PBE run on B11 TiCu finished: volume = 14.5 Å³ per atom [measured: volume = 14.22 Å³/atom (diffraction)]
SevenNet-0 (machine-learned potential) run on GeSiO4 (space group P21/c), (001) surface, 7.1 Å film finished: surface energy = 1.31 J/m²
r2SCAN+D4 run on rhombohedral Sb2Se2Te (space group R-3m, no. 166), 2D form, number of layers: 3 finished: theoretical smallest direct gap = 0.495 eV
r2SCAN+D3(BJ) run on Janus SnSSe (space group P3m1, no. 156), 2D form, 1L (remark: doubtful) finished: electron affinity = 5.10 eV
r2SCAN run on C15 HfNi2 (space group Fd-3m) finished: density of states within about 0.4 eV of the Fermi level = 0.676 states/eV per atom
MACE-MPA-0 (machine-learned potential) run on monoclinic ScInN2(010) surface (space group C2/m, no. 12), slab thickness = 4.8 Å finished: surface energy = 2.00 J/m²
mBJ run on trigonal CsAu3S2 (space group P-3m1, no. 164) finished: hole mass (harmonic mean over directions) = 0.751 m_e
HSEsol run on tetragonal ThCl4(110) surface (space group I41/amd, no. 141), slab thickness = 11.9 Å finished: theoretical smallest direct gap = 5.314 eV
TPSS run on rhombohedral In3GaAlAs5(11-20) surface (space group R3m, no. 160), slab thickness = 6.3 Å (remark: doubtful: it includes the strain energy of another functional's geometry) finished: surface energy = 0.51 J/m²
r2SCAN+rVV10 run on rhombohedral GeSb2Te4 (space group R3m, no. 160) finished: volume = 31.3 Å³ per atom
r2SCAN run on zinc-blende ZnS (space group F-43m), Cd substituting for Zn, 1 in 16 finished: lattice constant a = 5.418 Å, mean distance from the doped site to its 4 nearest neighbours = 2.507 Å, change in volume per atom = 1.852 %
EAM (force field) run on NiCu2Al (space group P3m1), (11-20) surface, 4.0 Å film finished: surface energy = 1.64 J/m²
PBEsol run on monoclinic Ti4AuZn (space group C2/m, no. 12) finished: density = 7.804 g/cm³, mean distance to the nearest neighbour = 2.752 Å, lattice constant a = 11.06 Å, lattice constant b = 3.022 Å, lattice constant c = 6.002 Å, β of the conventional cell = 105.7 °
r2SCAN+rVV10 run on tetragonal YLuNi2Sb2 (space group P-4m2, no. 115) finished: volume = 20.4 Å³ per atom
HSE06@PBE run on orthorhombic In2GaAlAs4 (space group Pmm2, no. 25), neutral Al_Ga defect, simulation box of 32 atoms finished: theoretical widest gap near the Fermi level = 1.014 eV, theoretical gap between filled and empty levels = 1.014 eV
PBEsol run on orthorhombic AlInSc3N5 (space group Imm2, no. 44) finished: hole mass (harmonic mean over directions) = 0.456 m_e, energy of mixing from Al2Sc3N5 and In2Sc3N5 in the Immm structure = 35.85 meV/atom
PBE run on cubic HfZrMo4 (space group F-43m, no. 216), Ti_Hf defect, substituted fraction x = 1/4 finished: substitution energy = 0.56 eV
PET-MAD-S 1.6 (machine-learned potential) run on tr6-CaSi2(11-20) surface, slab thickness = 5.8 Å finished: surface energy = 0.84 J/m²
EAM (force field) run on tetragonal CoPdNi (space group I4mm, no. 107) finished: shear modulus (Hill average) = 55.89 GPa, Young's modulus (Hill average) = 150.6 GPa, elastic constant C11 = 256.9 GPa, elastic constant C12 = 95.52 GPa, elastic constant C13 = 145.9 GPa, elastic constant C33 = 191.1 GPa
PW91 run on NbRu2Al (space group P4/mmm) finished: density of states within about 0.2 eV of the Fermi level = 0.327 states/eV per atom
r2SCAN run on Al2Cu, (100) surface slab, ca. 9 Å thick, outermost aluminum exchanged for indium (remark: doubtful) finished: work function = 4.18 eV
PBEsol run on monoclinic Ge2Si3(001) surface (space group C2/m, no. 12), 10.6 Å film with H-terminated surfaces finished: electron affinity = 3.73 eV
PBE run on monoclinic Sn2Ge6S3Se5 (space group Pm, no. 6) finished: hole mass (harmonic mean over directions) = 0.340 m_e
vdW-DF2 run on monoclinic MgPb (space group C2/m, no. 12) finished: theoretical band gap = 0.00 eV
MACE-MPA-0+D3(BJ) (machine-learned potential) run on monoclinic CdHgZn2Se2S2 (space group Pm, no. 6) finished: bulk modulus = 59 GPa
PBEsol run on hcp Cu(0001) surface, slab thickness = 8.3 Å finished: density of states within about 0.2 eV of the Fermi level = 0.354 states/eV per atom
PBEsol run on tetragonal InTe (space group I4/mcm, no. 140) finished: lattice constant a = 8.308 Å, lattice constant c = 7.045 Å, density = 6.622 g/cm³, mean distance to the nearest neighbour = 2.998 Å, shortest distance between two atoms = 2.830 Å [measured: a = 8.44, c = 7.13 Å (TlSe type), density = 6.29 g/cm³ (298 K)]
MACE-MPA-0 (machine-learned potential) run on tetragonal NbWCr2N2(100) surface (space group P4/nmm, no. 129), slab thickness = 9.0 Å finished: surface energy = 2.52 J/m²
PBEsol run on tetragonal WGe2(110) surface (space group I4/mmm, no. 139), slab thickness = 14.0 Å finished: density of states within about 0.2 eV of the Fermi level = 0.592 states/eV per atom
PBEsol run on Pt2Mo-type VNi2 finished: formation energy = -0.26 eV per atom
r2SCAN+D3(BJ) run on SnSi3C4 (space group P-43m), Ga substituting for Sn, 1 in 8 finished: substitution energy = -0.16 eV
r2SCAN run on L12 AgAu3, Pd_Ag defect, substituted fraction x = 1/8 finished: density of states within about 0.4 eV of the Fermi level = 0.269 states/eV per atom